Computed values

We ran DD-r²SCANH on TiPtSi [#216] and found that its calculated band gap E_g is 1.41 eV.

We ran SevenNet-l3i5+D3(BJ) (machine-learned potential) on CaClI [#12] (-3% axial strain in the [001] direction) (remark: without LO-TO splitting) and found that its top zone-centre optical mode is 236 cm-1.

When Y2Mn2Ga [#65] is calculated with MACE-MPA-0 (machine-learned potential), the bulk modulus K is 61 GPa.

When Au2Zn4GeSi [#187] is calculated with r²SCAN+D3(BJ) (remark: doubtful), the density of states N(E) averaged over approximately E_F ± 0.2 eV is 0.419 states/eV per atom.

Experimentally, Sb (R-3m) has a volume of 30.20 Å³/atom (diffraction). When rhombohedral elemental antimony [#166] is calculated with HSE06+D3(BJ), the cell volume per atom is 28.7 Å³ per atom.

When ScLa2Ga3 [P4/mmm] is calculated with AM05, the cell volume per atom is 23.2 Å³ per atom.

When LaHBrI [#160] is calculated with r²SCAN+D3(BJ), the calculated minimum vertical band gap is 3.705 eV.

When Sr2Mg3Ga [#166] is calculated with PET-OMat-S (machine-learned potential), the cell volume per atom is 29.1 Å³ per atom.

We ran HSE06+BSE on CsRbAlGaS4 [#5] and found that its ground-state direct-exciton binding energy is 0.618 eV and its n(589 nm) with excitonic effects is 2.097.

We ran optB86b-vdW on Mn3CoNi2 [#123] and found that its magnetization M is 2.18 μB per atom.

When LuSc3N4 [#215] is calculated with PET-MAD-S 1.6+D3(BJ) (machine-learned potential), the longitudinal sound velocity v_l (polycrystalline) is 6.149 km/s, the aggregate shear-wave velocity V_S is 2.912 km/s and the elastic Debye temperature θ_D is 397.9 K.

We ran HSE06 on Sr2Bi2O7 [#74] and found that its cell volume per atom is 15.0 Å³ per atom.

When TaAgCo2 [#123] is calculated with PET-OMat-S (machine-learned potential), the Hill-averaged shear modulus G_H is 61.34 GPa, the isotropic Young's modulus in the Voigt–Reuss–Hill (VRH) scheme is 163.4 GPa, the c11 is 239.0 GPa, the c12 is 183.0 GPa, the c13 is 115.5 GPa and the c33 is 190.3 GPa.

When LaAg2HgSi [#107] is calculated with r²SCAN+SOC, the cell volume per atom is 21.8 Å³ per atom.

When TiAg3 [#194] (biaxial ε_∥ = +2%, (0001) plane) is calculated with PBEsol+DMFT, the calculated band gap E_g is 0.00 eV.

We ran AM05 on NaBa2AgBr6 [#146] (under an applied pressure of 1 GPa) and found that its calculated minimum vertical band gap is 3.068 eV.

We ran r2SCAN on Ti3TaGe2 [P2/m] and found that its density of states N(E) averaged over approximately E_F ± 0.4 eV is 0.717 states/eV per atom and its ω_max(Γ) of the simulation cell is 324.5 cm-1.

When LuAlCl6 [#5] is calculated with MACE-MPA-0+D3(BJ) (machine-learned potential), the bulk modulus K is 15 GPa.

We ran LDA on KRbCdFCl3 [Imm2] and found that its cell volume per atom is 24.5 Å³ per atom.

When Ni3In [#194] (-2.4% axial strain in the [1-100] direction) is calculated with PBEsol, the softest optical mode frequency at q = 0 (negative if unstable) is 85.86 cm-1.

We ran PET-MAD-S 1.6 (machine-learned potential) on Ga6AlSb7 [R3m] and found that its c44 is 24.04 GPa, its Poisson's ratio (Hill) is 0.263, its estimated Vickers hardness (empirical correlation) is 4.186 GPa, its longitudinal sound velocity v_l (polycrystalline) is 4.028 km/s, its aggregate shear-wave velocity V_S is 2.285 km/s and its elastic Debye temperature θ_D is 246.2 K.

When BiSbO3 [#33] (-3% axial strain in the [100] direction) is calculated with PBEsol, the calculated band gap E_g is 2.27 eV.

We ran HISS on NaLi3Be2Te3S [Cm] and found that its cell volume per atom is 21.3 Å³ per atom.

We ran PBEsol on ordered Zr0.25Ti0.75Ag [#99] (remark: without LO-TO splitting) and found that its top zone-centre optical mode is 269 cm-1.